Computed values

compound & symmetry & system & theory & remark & result & measured \\
\hline
NbCuO$_{3}$ & C2/m & - & r²SCAN & - & bulk modulus B$_{0}$ 52 GPa & - \\
Mn$_{2}$SiO$_{4}$ (dimanganese silicate) & Pnma & - & HSE06 & - & E$_{f}$ -2.40 eV atom⁻¹ & formation enthalpy = -1730.5 kJ/mol (298 K) \\
GdVO$_{4}$ (gadolinium orthovanadate) & I4$_{1}$/amd & - & r²SCAN & - & largest local moment 6.88 μ_B; saturation magnetization 0.00 T; energy advantage of parallel spin alignment over the best alternative arrangement -1 meV per magnetic atom & - \\
sulvanite (VCu$_{3}$S$_{4}$) & - & (311) facet & r2SCAN+rVV10 & may be polar & E$_{surf}$ 0.84 J/m^2 & - \\
CaTh3N4 & Pm-3m & (210) surface & r2SCAN+rVV10 & - & E$_{surf}$ 1.70 J/m^2 & - \\
ZnFeMn$_{6}$N$_{2}$ & P4/mmm & - & PBEsol+DMFT at 600 K with a fixed double counting & - & magnetic-ion share of the DMFT DOS at the gap edge where that share is smaller (0 if gapless or if a wide band sets the gap) 0.00 %; DMFT average long-lived local moment per Mn atom 3.13 μ_B & - \\
FeLa$_{3}$O$_{6}$ & Cmc2$_{1}$ & - & r2SCAN+U & - & E$_{f}$ -3.30 eV atom⁻¹ & - \\
Co$_{2}$KSe$_{2}$ & I4/mmm & - & PBEsol & - & E$_{f}$ -0.50 eV atom⁻¹ & - \\
SmVSb3 & Pbcm & - & r2SCAN+DMFT at 600 K with a fixed double counting, paramagnetic & 4f levels left out; 4f moments left out & DMFT spectral gap in the paramagnetic state 0.0 eV; largest unscreened (instantaneous) local moment along one axis within DMFT 2.17 μ_B; largest long-lived local moment along one axis in paramagnetic DMFT 1.06 μ_B & - \\
CaCo4(TeO3)4Br2 & C2/c & - & r2SCAN+U+rVV10 & - & density ρ 5.05 g/cm³; decomposition energy ΔE$_{d}$ (compound minus competing phases) -10 meV/atom & - \\
TiLi$_{5}$As$_{3}$ & P2$_{1}$/c & - & HSE06 & - & volume per atom 18.4 Å³ per atom & - \\
LaZrTa3O11 & C2 & - & r²SCAN & - & density ρ 7.36 g/cm³; decomposition energy ΔE$_{d}$ (compound minus competing phases) 0 meV/atom; crystal binding energy relative to isolated atoms 7.44 eV atom⁻¹ & - \\
AlCo$_{6}$La$_{12}$ & Im-3 & - & r²SCAN & - & E$_{f}$ -0.04 eV atom⁻¹ & - \\
PdNi$_{3}$Si$_{4}$ & P2$_{1}$/m & - & PBEsol+DMFT at 600 K with a fixed double counting, paramagnetic & - & DMFT spectral gap in the paramagnetic state 0.0 eV; DMFT quasiparticle mass enhancement m*/m$_{b}$ 1.11; electronic specific heat coefficient γ per formula unit from dynamical mean-field theory 5.7 mJ/(mol K²); largest unscreened (instantaneous) local moment along one axis within DMFT 0.97 μ_B; largest long-lived local moment along one axis in paramagnetic DMFT 0.04 μ_B & - \\
InZnAsS & R3m & - & r2SCAN+rVV10 & - & volume per atom 24.0 Å³ per atom & - \\
LiMgPtGe & F-43m & - & derived from r2SCAN and from the RPA on formation and cohesion (on r2SCAN's orbitals) & - & random-phase approximation energy of formation relative to the DFT value 0.037 eV atom⁻¹ & - \\
TaCu$_{2}$KS$_{4}$ & Ama2 & - & r2SCANh & - & calculated energy band gap 2.93 eV & - \\
4H-barium ruthenium trioxide & P6$_{3}$/mmc & - & r²SCAN & - & volume per atom 13.7 Å³ per atom & BaRuO3 (R-3m): volume = 13.78 Å³/atom (diffraction) \\
Rb$_{2}$KCO$_{3}$F & C2 & - & HSE06 & - & calculated minimum direct band gap 5.53 eV & - \\
Mn5Fe & Cmmm & (130) surface & r²SCAN & - & E$_{surf}$ 2.08 J/m^2 & - \\
BePt$_{2}$Fe & I4/mmm & double counting: fixed, bands: pbesol, kelvin: 600 & PBEsol+DMFT at 600 K with a fixed double counting, paramagnetic & - & DMFT spectral gap in the paramagnetic state 0.0 eV; DMFT persistent local moment 2.75 μ_B; instantaneous local moment from dynamical mean-field theory 2.904 μ_B & - \\
LaPt6Ga4 & P-6m2 & - & r²SCAN & - & density ρ 14.32 g/cm³; decomposition energy ΔE$_{d}$ (compound minus competing phases) -6 meV/atom; crystal binding energy relative to isolated atoms 5.36 eV atom⁻¹; Fermi-level density of states 0.46 per eV per atom & - \\
Cr5Al8 & R3m & (10-11) surface & r²SCAN & - & E$_{surf}$ 1.34 J/m^2 & - \\
bridgmanite (magnesium metasilicate) & - & - & HSE06 & - & calculated minimum direct band gap 8.04 eV & MgSiO3 (enstatite, Pbca): band gap = 8.8 eV (300 K, normal-incidence specular reflectance) \\